Simulation summary

## Ti2CrIr2NiAl2 [P-4m2, #115], on the lattice of Ti2CrIr2NiGa2
LDA results
calculated energy band gap: 0.00 eV

## α-SeO2, -3.6% uniaxial strain along [100]
HSE06+D3(BJ) results
calculated energy band gap: 4.93 eV

## Mg2MoInO6 [R3, #146]
PBEsol+U results
calculated energy band gap: 0.00 eV

## Ru3Sn4 [R-3m, #166]
HSE06 results
calculated energy band gap: 0.00 eV

## corundum-type In2O3 [R-3c], -4.5% uniaxial strain along [1-100]
BLYP results
calculated energy band gap: 1.21 eV
measured: unstrained In2O3 (rhombohedral (corundum-type), from the matched diffraction card and hexagonal indexing, R-3c): optical gap 3.08 eV (powder, UV-visible absorption)

## beta-O [R-3m, #166], at 1 GPa
HSE06+D3 results
remark: doubtful: the pseudopotential, basis or grid may have caused an error
calculated energy band gap: 3.96 eV

## Cu4P3S4 [P-1]
B1WC results
calculated energy band gap: 2.02 eV

## CdGeP2 chalcopyrite, +3% biaxial strain in the (001) plane
M06-SX results
calculated energy band gap: 1.55 eV
measured: unstrained CdGeP2 (chalcopyrite, I-42d): band gap 1.8 eV (298 K)